Calculated properties

Crystal, Space group, System, Theory, Remark, Result, measured
hexagonal HfCrP(10-10) surface, P-62m, slab thickness = 5.7 Å, GGA-PBEsol, -, WF 3.98 eV, -
YGaO3, C2/c, "neutral Ga-on-Y antisite (site 1 of 2), 40-atom cell", r2SCAN+D3(BJ), -, calculated largest E_g near the Fermi energy 3.666 eV; calculated HOMO-LUMO energy gap ΔE_HL 3.666 eV, -
barium vanadium sulfide, -, "thin (110)-oriented layer, t ≈ 11 Å, outermost S atoms replaced with O", GGA-PBEsol, -, mean nearest-neighbor separation 2.300 angstrom; z_max − z_min of the atomic positions 8.699 angstrom; nearest-neighbor distance between a substituted site and the rest of the film 1.722 angstrom, -
orthorhombic Mg5Zn2O7, Immm, -, rigid-ion Morse (force field), -, bulk modulus B_0 174 GPa, -
orthorhombic Ca2CdO3, Immm, -, r2SCAN+D3(BJ), -, ΔH_f -2.65 eV atom⁻¹, -
tetragonal MgPt2Al(100) surface, I4/mmm, slab thickness = 6.1 Å, HSE03+SOC, -, electronic density of states near the Fermi level (within about 0.2 eV) 0.363 states/eV per atom, -
monoclinic CsCrP2S7, C2, "Cl_S center (site 1 of 4), on 1 of 28 sublattice sites", HSE, -, calculated largest E_g near the Fermi energy 1.733 eV; calculated HOMO-LUMO energy gap ΔE_HL 1.733 eV; net spin magnetisation per cell 11 μ_B; largest atomic spin magnetic moment 2.956 μ_B, -
tetragonal Hf3Si2, P4/mbm, "Ni_Si center, on 1 of 12 sublattice sites", HSE, -, electronic density of states near the Fermi level (within about 0.4 eV) 0.543 states/eV per atom, -
tetragonal W2RuNi(100) surface, I4/mmm, slab thickness = 5.7 Å, r²SCAN, -, specific surface energy 3.41 J m⁻², -
Mn5Fe, Cmmm, "(010) surface, 10.6 Å film", GGA-PBEsol, doubtful, mean nearest-neighbor separation 2.420 angstrom; separation of the film's two opposite outermost atomic planes 8.693 angstrom; minimum atomic pair distance r_min 2.394 angstrom, -
MgCN2, R-3m, "(10-10) surface, 7.5 Å film", r2SCAN+rVV10, -, specific surface energy 1.70 J m⁻², -
monoclinic Pd2GeO6, C2/m, "two-dimensional structure, layer count 1", HSEsol, -, ionization potential 9.46 eV, -
tetragonal gadolinium vanadate, I41/amd, "Bi_V center, on 1 of 6 sublattice sites", SCAN+rVV10, -, net spin magnetisation per cell 42 μ_B; largest atomic spin magnetic moment 6.828 μ_B, -
monoclinic barium diselenite, C2/c, "two-dimensional structure, 2-layer slab", rVV10, -, conduction-band effective mass 2.33 m0, -
CeNi4B, P6/mmm, -, HISS, -, electronic density of states near the Fermi level (within about 0.4 eV) 0.469 states/eV per atom, -
orthorhombic Y4AsP2Sb, Cmmm, -, PET-MAD-S 1.6 (machine-learned potential), -, volume 25.1 Å³/atom, -
monoclinic In5AlP5As, Cm, -, EV93, -, calculated largest E_g near the Fermi energy 1.296 eV; calculated HOMO-LUMO energy gap ΔE_HL 1.296 eV, -
tetragonal Ru2Ge3, -, "Ti_Ru center (site 1 of 3), on 1 of 16 sublattice sites", HSE, doubtful: it includes the strain energy of another functional's geometry, substitution energy E_sub 1.97 eV, -
Hf4TaSSe9, P1, "neutral Ta-on-Hf antisite (site 3 of 4), 30-atom cell", rVV10, -, electronic density of states near the Fermi level (within about 0.4 eV) 0.279 states/eV per atom, -
monoclinic RuInI6, C2, -, N12-SX, -, magnetic moment 0.12 μB per atom, -
rhombohedral Zr2PdAl3, R-3m, "substitutional vanadium on the Zr site, on 1 of 8 sublattice sites", HSE, -, substitution energy E_sub 0.08 eV, -
tetragonal MnPd14Ag, P4/mmm, "V_Pd^{0} center (site 2 of 5), 32 atoms per supercell", GGA-PBEsol, -, electronic density of states near the Fermi level (within about 0.4 eV) 1.327 states/eV per atom; spin polarisation in the vicinity of the Fermi level 2.88 %; net spin magnetisation per cell 11.72 μ_B; largest atomic spin magnetic moment 4.024 μ_B, -
rhombohedral double perovskite Ba2BiTaO6, -, -, DD-RSH-CAM, -, calculated largest E_g near the Fermi energy 4.177 eV; calculated HOMO-LUMO energy gap ΔE_HL 4.177 eV, "Ba2BiTaO6 (R-3): band gap 3.2 eV (film, 40 nm, optical absorption)"
InGaPSb, Pmm2, "(100) surface, 18.9 Å film", HSE, -, calculated band gap E_g 0.87 eV, -